Ir$_{6}$MnMo(20-21) (P-6m2); r²SCAN+rVV10; surface energy 3.29 J/m²
RuInNiLaO$_{6}$ (P2/c); r²SCAN+U; net moment 0.00 μB per atom
W$_{3}$Ti$_{2}$C$_{3}$ (C2/m); r2SCAN; shear modulus 163 GPa; Young's modulus 414 GPa
Cr2O3 (R-3c); r²SCAN+U; largest atomic moment 2.40 μB; magnetisation 0.00 T; lead of parallel spins over the best other order -46 meV per magnetic atom [observed: ordered moment = 2.76 μB (for Cr, extrapolated to 0 K)]
Cu$_{2}$CaO$_{3}$ (Pmmn); r2SCAN; density 4.89 g/cm³; cohesive energy 4.63 eV/atom
Ni$_{3}$SrB$_{3}$ (P-1); r2SCAN; bulk modulus 113 GPa
Rb7K2Pt2C4I5 (P21/m); a photovoltaic cell's simulation (drift-diffusion, with HSE06's gap and AMSET on r²SCAN's bands); cell efficiency in sunlight 14.8 %; fill factor in sunlight 76 %; short-circuit current per watt in sunlight 287 mA/W; open-circuit voltage in sunlight 0.68 V
manganese(II) oxide (F-43m); r²SCAN+U; volume 13.2 Å³ per atom [observed: MnO (Fm-3m): volume = 10.97 Å³/atom (diffraction)]